orthorhombic Cl5Cs3Cu2 in Pnma by r2SCAN+rVV10 shifted to the HSE06 gap => refractive index na at 589 nm 1.71, index of refraction for b-polarized light (589 nm) 1.73, index of refraction for c-polarized light (589 nm) 1.74
Cs3AgF7 in P4/mbm by DFT (r2SCAN) => Cs 5p orbital occupancy per atom 5.9, band center ε_5p − EF of occupied Cs states -5.65 eV, Ag 4d orbital occupancy per atom 8.6, band center ε_4d − EF of occupied Ag states -5.49 eV, F 2p orbital occupancy per atom 5.6, band center ε_2p − EF of occupied F states -2.71 eV
monoclinic InLi4O6Os in C2 by hybrid DFT (HSE06) => computed band gap 2.76 eV
hexagonal In3MgSc5 in P63/mcm by DFT (r2SCAN) => formation energy -0.46 eV atom⁻¹
rhombohedral NiOs3Sc2 in R-3m by DFT (r2SCAN) => average Bader charge of Sc 1.61 e, average Bader charge of Ni -0.35 e, average Bader charge of Os -0.96 e
NaTlTeCl6 in P-31c by r2SCAN+rVV10 => computed Eg^dir (with SOC) 2.17 eV
rhombohedral AuLa2Te in R-3m by r2SCAN+rVV10 => Te 5s orbital occupancy per atom 1.6, band center ε_5s − EF of occupied Te states -11.77 eV, Te 5p orbital occupancy per atom 4.4, band center ε_5p − EF of occupied Te states -3.44 eV
trigonal In3PtRh2 in P-3m1 by DFT (r2SCAN) => average volume per atom 16.9 Å3/atom
Nd3CuGeSe7 in P63 by hybrid DFT (HSE06) (remark: 4f levels left out) => computed direct band gap 2.16 eV
triclinic CrLi2O14P4V in P1 by r2SCAN+U => electron effective mass for density of states calculations 14 mₑ, effective DOS Nc (T = 300 K) 1.3e+21 cm^-3, ΔE to next CB (same spin) 0.87 eV, energy distance to the bottom of the conduction band of opposite spin 1.28 eV, hole mass 14 mₑ, hole density-of-states effective mass 9.8 mₑ
SbClF3 in Pm by r2SCAN with spin–orbit coupling => magnitude of the valence-band spin splitting 4 meV, conduction-band spin splitting Δc 0.00 meV, spin-splitting coefficient α for conduction electrons 0.06 eV Å
triclinic C24H26Cd2N4O10 in P-1 by r2SCAN+rVV10 => EFG tensor eigenvalue Vzz for Cd 4.49 ×10²¹ V/m², electric field gradient asymmetry η at the cadmium nucleus 0.25
Ho3Cu4Sn4 in Immm by DFT (r2SCAN) => DOS at EF with SOC 0.19 per eV per atom
tetragonal LaPtSi3 in I4mm by DFT (r2SCAN) (remark: metallic, and in good metals electrons carry most of the heat) => B/G 1.92, longitudinal wave velocity 5.27 km/s, transverse wave speed cT 2.92 km/s, vm 3.26 km/s, Debye temperature 367 K, κL,min 0.89 W/mK [lab value: Debye temperature 344 K (tetragonal BaNiSn3-type, powder, calorimetric, specific heat)]
Na3Co(CO3)(PO4) in P21 by r2SCAN+U => ΔE_hull 0.0 meV per atom, ρ 3.14 g cm⁻³
Mg8Pt2Ge in C2/m by DFT (r2SCAN) => average Bader charge of Mg 1.48 e, average Bader charge of Pt -4.39 e, average Bader charge of Ge -3.06 e